DFT results

Task: estimate the LDA result for trigonal Zn₂Hg₂SSe₃ in P3m1, No. 156 (+1.6% isotropic strain within the (0001) plane).
Answer: atomic volume 24.2 Å³/atom

Task: estimate the PBEsol result for hexagonal ScAgNiGa in P6₃mc, No. 186.
Answer: atomic volume 16.0 Å³/atom

Q: What does PET-OMat-S (machine-learned potential) give for trigonal Ir₂Co₇Ni in P3m1, No. 156 (at p = 5 GPa)?
A: The atomic volume is 11.5 Å³/atom.

Q: What does r²SCAN give for rhombohedral barium orthovanadate (Ba₃V₂O₈) in R3̄m, No. 166 (+1% isotropic strain within the (0001) plane)?
A: The atomic volume is 16.1 Å³/atom.
As measured, unstrained Ba3V2O8 (R-3m) has a volume of 15.88 Å³/atom (diffraction).